1. trigonal MgLaNi2Sb2 (P-3m1): SCAN mean density of states in a window of roughly ±0.2 eV centred on EF 0.496 states/eV per atom
2. orthorhombic Ca2GaSi (Amm2): r2SCAN meta-GGA volume per atom 25 Å³ per atom
3. MnCd3O4 (Pmmm), on the lattice of MgCd3O4: MACE-MPA-0 (machine-learned potential) wavenumber of the lowest-lying optical phonon at the Brillouin zone centre (negative if imaginary) 87.33 cm^-1
4. rhombohedral ordered SnS0.2Se0.4Te0.4 (R3m): MACE-MPA-0 (machine-learned potential) (remark: without LO-TO splitting) ω_max(Γ) 187 cm^-1
5. tetragonal Ca4Zn (I4/mmm): r2SCAN meta-GGA mean density of states in a window of roughly ±0.4 eV centred on EF 0.921 states/eV per atom
6. tetragonal MgPd2Ga (P4/mmm): r2SCAN meta-GGA volume per atom 15 Å³ per atom
7. rhombohedral ordered In0.5Al2.5N2As (R3), +0.8% (0001) biaxial strain: r2SCAN meta-GGA (remark: without LO-TO splitting) ω_max(Γ) 795 cm^-1
8. tetragonal Rb2AsCl5 (I4mm): DFT-LDA modulus of rigidity (Hill average) 10.12 GPa, VRH Young's modulus 25.61 GPa, C11 29.03 GPa, C12 10.15 GPa, C13 14.37 GPa
9. Bi2O3 (R-3c): r2SCAN meta-GGA volume per atom 16 Å³ per atom; vs experiment: Bi2O3 (P-421c): volume 16.88 Å³/atom (diffraction)
10. monoclinic PbNb2O6 (C2/m): r2SCAN meta-GGA (remark: doubtful) direction-averaged hole mass mh (harmonic mean) 0.743 m_e
11. monoclinic SrPdMnSiGe (C2): PBEsol+SOC magnetic moment 0.6 μB/atom
12. tetragonal Cu2GaBTe4 (I-4), uniaxial strain ∥ [100]: +1%: r2SCAN meta-GGA total energy per atom referenced to zero strain 0.494 meV/atom, uniaxial normal stress (compression negative) 0.647 GPa
13. PbMoF6 (R-3m), on the lattice of BaMoF6: HSE06 hybrid DFT magnetic moment 0.2 μB/atom
14. monoclinic CsRb2Ir3S6 (Cm): r2SCAN meta-GGA highest Gamma-point phonon wavenumber of the calculated cell 364.4 cm^-1, alloy formation enthalpy from the R3m parent compounds CsIrS2 and RbIrS2 3.735 meV/atom
15. NiAs-type BeTe (P6_3/mmc): DFT (PBEsol) volume per atom 19 Å³ per atom
16. YScO4 (Cm), at 3 GPa: vdW-DF-C09 volume per atom 11 Å³ per atom